Simulation summary

r²SCAN+D4 predicts that YGeTe4 in Cmcm has a width of the photon-energy range with indefinite permittivity of 1.77 eV, a chroma in the L*a*b* color space of 16, a CIELAB L* of 60, an a* of 15, a CIELAB b* of -4 and a minimum principal-axis plasma energy ħω_p,min of 0.19 eV. r2SCAN meta-GGA gives ZrTiNb2 in Fm-3m an E_form of 0.15 eV/atom. an optimally tuned hybrid (PBE-based, with a spin-orbit correction) gives H6 K2 O6 Pd1 in R-3, no. 148 a calculated difference between the minimum direct gap and the fundamental gap with the optimally tuned hybrid functional of 0.00 eV. DD-r²SCANH with spin-orbit coupling predicts that B1 Be2 F2 O3 Rb1 in R32, no. 155 has a calculated E_gap of 10.94 eV. In experiments on B1 Be2 F2 O3 Rb1 (R32), the optical gap is 8.18 eV (UV absorption edge). r2SCAN meta-GGA predicts that LuB12 in Fm-3m has an RMS Fermi velocity v_F,rms of 10.91 10⁵ m/s. r2SCAN meta-GGA predicts that I4 K2 Te1 in P4/mmm, no. 123 has an E_form of -1.01 eV/atom. DD-r²SCANH with spin-orbit coupling predicts that Cl2 O1 Th1 in P2_1/m, no. 11 has a bandgap difference (lowest direct − fundamental, DD-r2SCANH) of 0.00 eV. r2SCAN meta-GGA predicts that C4 Cu1 N3 in Fdd2, no. 43 has a mean atomic volume of 22.0 Å³ per atom.